[revTPSS] tetragonal Y2FeAlO6 (No. 123), at 12 GPa: magnetic moment = 0.11 Bohr magnetons per atom
[hybrid DFT (HSE06)] VSn2PtS8, 2D sheet, -0.8% biaxial strain in its plane: magnetic moment = 0.08 Bohr magnetons per atom
[DFT (LDA)] tetragonal Sr2RuNbO6 (No. 123): magnetic moment = 0.10 Bohr magnetons per atom
[DFT (r2SCAN)] orthorhombic VTa2NbS8 (No. 47), -3% biaxial strain in the (001) plane: magnetic moment = 0.14 Bohr magnetons per atom
[PBE+U] Sr2CrReO6 (Fm-3m): magnetic moment = 0.10 Bohr magnetons per atom; vs experiment: Sr2CrReO6 (Fm-3m): saturation moment per atom 0.129 μB (film, magnetometry)
[DFT (r2SCAN)] monoclinic Cs2MnCo2O4 (No. 9): magnetic moment = 0.00 Bohr magnetons per atom
[PW91] tetragonal Sr2TiMoS6 (No. 87): magnetic moment = 0.10 Bohr magnetons per atom
[PBE+U] trigonal Na3B2V3O12 (No. 157): magnetic moment = 0.00 Bohr magnetons per atom